{"formula": "Cd₂PS₆Sb", "case": "isolated sheet", "xc": "r2SCAN+D3(BJ)", "remark": "doubtful", "ionization energy [eV]": 6.4}
{"formula": "2H-NbSe2", "sg": "P63/mmc", "case": "neutral O interstitial, 24-atom cell, Nb-rich", "xc": "r2SCAN+D3(BJ)", "formation enthalpy [eV]": -1.3}
{"formula": "magnesium cadmium zinc oxide Mg₂CdZnO₄", "sg": "Cm, #8", "case": "(0 1 0) face, 6.7 Å thick layer", "xc": "WC", "EA [eV]": 3.8}
{"formula": "orthorhombic germanium monosulfide", "case": "isolated sheet, number of layers: 2", "xc": "HSE06@PBE", "ionization energy [eV]": 5.2, "experimental value": "GeS (orthorhombic layered, Pnma): ionisation energy = 5.74 eV (XPS)"}
{"formula": "rocksalt tin monoselenide", "case": "(1 1 0) face, 6.3 Å thick layer", "xc": "DFT-PBE", "remark": "doubtful: it includes the strain energy of another functional's geometry", "surface energy γ [J/m²]": 0.5}
{"formula": "ilmenite-type LN", "case": "(101̄1) face, 8.7 Å thick layer", "xc": "DFT-PBE", "ionization energy [eV]": 7.3}
{"formula": "GeN₄Si₂", "sg": "P2₁/m, #11", "case": "(0 1 0) face, 4.4 Å thick layer", "xc": "DFT-PBE", "ionization energy [eV]": 5.9}
{"formula": "BiSbTe3", "sg": "R-3m", "case": "P substituting for Te (next to 3 Sb), 5.56% P", "xc": "PBE+D3(BJ)", "calculated energy gap between occupied and unoccupied states [eV]": 0.000}
{"formula": "nickel cobalt silicide NiCoSi₄", "sg": "R3̄m, #166", "case": "(112̄0) face, 3.8 Å thick layer", "xc": "SevenNet-l3i5 (machine-learned potential)", "surface energy γ [J/m²]": 1.5}
{"formula": "Al₃As₃GaP", "sg": "R3m, #160", "case": "(112̄0) face, 4.0 Å thick layer", "xc": "PBE+D3(BJ)", "remark": "doubtful: it includes the strain energy of another functional's geometry", "surface energy γ [J/m²]": 0.8}
{"formula": "gallium aluminum phosphide Ga₂AlP₃", "sg": "Imm2, #44", "case": "(1 0 0) face, 3.9 Å thick layer", "xc": "HSE06@PBE", "ionization energy [eV]": 6.2}
{"formula": "BaMg2N2", "sg": "P2/m", "case": "(110) surface, 10.7 Å film", "xc": "r2SCAN+D4", "remark": "doubtful: the cells may differ in a second way, such as a distortion that only some of them made, so their differences needn't come from the stated change", "work function φ [eV]": 2.4}
{"formula": "titanium niobium oxide TiNbO₄", "sg": "Cmmm, #65", "case": "(1 0 0) face, 6.6 Å thick layer", "xc": "vdW-DF", "electronic density of states near the Fermi level (within about 0.2 eV) [states/eV per atom]": 0.447}
{"formula": "NbWTeS3", "case": "sheet", "xc": "DFT (LDA)", "enthalpy of mixing from the two-dimensional end members NbWS₄ and NbWTe₄ of the same structure type [meV/atom]": 10.29}
{"formula": "intermetallic Ti₂Ag", "sg": "I4/mmm, #139", "case": "substitutional Pt impurity at the Ag site (Pt_Ag), on 1 of 9 sublattice sites", "xc": "DFT-PBEsol", "electronic density of states near the Fermi level (within about 0.4 eV) [states/eV per atom]": 0.743}
{"formula": "tin lead selenide Sn₃PbSe₄", "sg": "Pm3̄m, #221", "case": "substitutional Cu impurity at the Sn site (Cu_Sn), on 1 of 12 sublattice sites", "xc": "r2SCAN+rVV10", "remark": "doubtful: it includes the strain energy of another functional's geometry", "substitution energy E_sub [eV]": 1.3}